Simulation summary

[Stillinger-Weber (force field)] trigonal Hg2SeTe [P3m1]: volume = 30.8 Å³/atom
[DFT-r2SCAN] monoclinic SnGe6Pb [Pm] (remark: doubtful): density of states within about 0.2 eV of the Fermi level = 0.074 states/eV per atom
[DFT-PBEsol] InGa2AlO6 [R3], -1.2% biaxial strain in the (0001) plane: mean electron mass = 0.25 m_e
[GFN1-xTB (tight binding)] cubic In3BP4 [P-43m]: bulk modulus = 79 GPa
[MACE-MPA-0 (machine-learned potential)] rutile SnO2, (001) in-plane biaxial strain of +1.6%: volume = 12.8 Å³/atom; vs observed: unstrained SnO2 (P42/mnm): volume = 11.97 Å³/atom (diffraction)
[DFT-PBEsol] B2 CoFe: energy of formation = -0.03 eV/atom
[DFT-PBE] rhombohedral BaTiO3: theoretical smallest direct gap = 2.686 eV; vs observed: BaTiO3 (tetragonal, P4mm): smallest direct gap = 3.13 eV (single crystal, 298 K, from k^2 extrapolation, optical absorption edge)
[DFT-PBE] trigonal GaAlN2 [P3m1]: mean electron mass = 0.23 m_e